First-principles data

* TiZrBa2O6 (P4mm), N on the O site (next to 1 Ti and 1 Zr), 16.7% N substitution: DFT-PBE calculated largest gap near EF 1.181 eV, calculated highest occupied to lowest unoccupied eigenvalue gap 0.000 eV [experiment: undoped TiZrBa2O6 (alloy, Pm-3m): band gap = 3.3 eV (diffuse reflectance)]
* Al12NbTa2Ti (Pmmm): DFT (r2SCAN) electronic DOS in a window of about ±0.4 eV centered on the Fermi energy 0.235 states/eV per atom